Calculated properties

Crystal	Symmetry	System	Functional	Remark	Result	experiment
Gd5YAg4Al2	No. 139	-	DFT-PBEsol	-	calculated density 8.079 g/cm³; average nearest-neighbor distance 3.111 Å; a 5.082 Å; lattice parameter c 21.66 Å; average distance d_avg from Y to the 8 nearest atoms 3.125 Å; average distance d_avg from Gd to the 8 nearest atoms 3.115 Å	-
ordered Mg1.5Zn0.5IrSi	No. 156	-	DFT-r2SCAN	-	phonon-limited basal-plane resistivity at room temperature 6.473 uOhm cm; λ 0.245; mean free path of electrons at room temperature 21.07 nm	-
HfRuNiZn	No. 47	-	optPBE-vdW	-	wavenumber of the lowest-lying optical phonon at the Brillouin zone centre (negative if imaginary) 125.4 1/cm	-
Y2LuF3Br6	No. 12	-	SCAN+rVV10	-	conduction-band effective mass 0.71 m_0	-
In2B2PSb3	No. 156	-	DFT-HSE06	-	ΔHf 0.25 eV atom⁻¹	-
ordered Cs0.5Rb0.5YSe2	No. 187	-	DFT-r2SCAN	-	conduction-band effective mass 0.53 m_0	-
ordered GeS1.5Te0.5	No. 156	-	rVV10	-	ΔHf -0.20 eV atom⁻¹	-
ZrTaMo2	No. 225	using the ZrTaNb2 cell parameters	DFT-r2SCAN	-	ρ(300 K) 20.6 uOhm cm	-
AcCuTeO6	No. 149	-	DFT-HSE06	-	wavenumber of the lowest-lying optical phonon at the Brillouin zone centre (negative if imaginary) 100.6 1/cm	-
Sc2TaTi3Fe6	No. 107	-	DFT-PBEsol	-	mean atomic volume 13.3 Å³/atom	-
ordered Sb2Se1.5Te1.5	No. 8	-	PBEsol+D3(BJ)	-	calculated VBM–CBM gap 0.19 eV	Sb2Se1.5Te1.5 (alloy): optical gap = 0.09 eV (optical properties)
ordered Mg0.8Hg0.2S0.2Te0.8	No. 160	using the Cd4HgSTe4 cell parameters	DFT-r2SCAN	without LO-TO splitting	maximum zone-center phonon frequency (no LO-TO splitting) 344 1/cm	-
EuAs2O4I	P4/mmm	-	MACE-MPA-0 (machine-learned potential)	-	wavenumber of the lowest-lying optical phonon at the Brillouin zone centre (negative if imaginary) -237.9 1/cm	-
TeO3	No. 167	uniaxially strained by -1.6% along [0001]	G0W0+BSE	-	RI at 589 nm (incl. excitons) 2.063	-
YNbS4	No. 15	-	DFT-PBEsol	-	ΔHf -1.38 eV atom⁻¹	-
CuBiS2	No. 62	-	PET-OMat-S+D3(BJ) (machine-learned potential)	-	mean atomic volume 21.3 Å³/atom	volume = 21.81 Å³/atom (diffraction)